First-principles data

Formula & Space group & Case & experiment & Method & Remark & Result \\
\hline
Zr3Se & P4_2/n & - & - & r2SCAN meta-GGA & - & magnetic moment 0.00 μB per atom \\
TbWN3 & Iba2 & - & - & r2SCAN meta-GGA & 4f levels left out & computed band gap 1.60 eV \\
Co20TaSe42 & P-3 & - & - & r²SCAN+rVV10 & - & ρ_calc 6.81 g/cc; decomposition energy (negative if stable) 59 meV atom⁻¹; energy of cohesion 3.85 eV atom⁻¹; density of states at the Fermi energy 0.46 per eV per atom \\
CsTa16C8P4O2Se6 & P-6m2 & - & - & r2SCAN meta-GGA & - & enthalpy of formation -1.04 eV atom⁻¹ \\
Pr2CaLi2B3ON3Te4 & C2 & - & - & HSE06 hybrid DFT & 4f levels left out & computed band gap 0.00 eV \\
Pb2Hf3B4 & P-6m2 & - & - & GGA-PBEsol & - & magnetic moment 0.00 μB per atom \\
ReAgCa2O6 & P2_1/c & - & - & r2SCAN meta-GGA & - & shear elastic modulus 34 GPa; E 91 GPa \\
In12Sr8BaSe15 & P31m & - & - & HSE06 hybrid DFT & - & computed Eg^SOC 1.18 eV \\
Ta3Au & P4mm & - & Ta3Au (Pm-3n): volume 17.78 Å³/atom (diffraction) & r2SCAN meta-GGA & - & V/N 17.8 Å³ per atom \\
Be7Zn24SiTe32 & P-43m & - & - & HSEsol & - & computed Eg^SOC 1.50 eV; ρ_calc 5.57 g/cc; decomposition energy (negative if stable) 44 meV atom⁻¹ \\
orthorhombic PbCsCl3 & Pnma & - & - & r²SCAN+rVV10 & - & magnetic moment 0.00 μB per atom \\
Mg2InAl3Te4Se4 & P2 & (120) surface & - & r²SCAN+rVV10 & - & surface energy σ 0.60 J/m^2 \\
Rh4U3P4(013) slab & Immm & - & - & r2SCAN meta-GGA & - & vacuum work function 4.02 eV \\
KInSe2 & I4/mcm & - & - & r2SCAN meta-GGA & - & B0 24 GPa \\
Al2Sc3 & P4_2/mnm & - & - & GGA-PBEsol & - & B0 76 GPa \\
Lu3Al3V2O12 & Ia-3d & - & - & r2SCAN meta-GGA & the magnetic order is undecided & maximum magnetic moment on an individual atom 1.54 μB; saturation magnetisation μ_0M_s 0.21 T; lowest energy among non-FM spin configurations, referenced to FM 1 meV per magnetic atom \\
Si5O25As6 & R-3 & neutral V_O defect, O-rich & - & DFT-LDA & - & defect formation energy 2.49 eV \\
IrY14Li2O14I18Cl & P-1 & Ca_Y defect & - & the study of a defect (r²SCAN, against HSE06's band edges, with one trapped carrier's self-interaction removed) & - & defect formation energy E_f (EF at midgap, most favorable chemical potentials) -0.41 eV \\
Al5AgS8 & P-42m & - & - & r²SCAN+rVV10 & - & magnetic moment 0.00 μB per atom \\
Cu24Ge7Se & Imm2 & - & - & GGA-PBEsol & - & computed band gap 0.00 eV \\
MnKS2 & Pnma & - & - & r²SCANh & - & maximum magnetic moment on an individual atom 3.70 μB; saturation magnetisation μ_0M_s 0.00 T; lowest energy among non-FM spin configurations, referenced to FM -68 meV per magnetic atom \\
AgY2SiAs(10-17) slab & R3m & - & - & r2SCAN meta-GGA & - & surface energy σ 1.26 J/m^2 \\
Ag4HgGe2S7 & Cc & - & volume 22.32 Å³/atom (diffraction) & r2SCAN meta-GGA & - & V/N 22.7 Å³ per atom \\
ZrCu3Gd11SrO24 & P1 & - & - & HSE06 hybrid DFT & - & V/N 13.7 Å³ per atom \\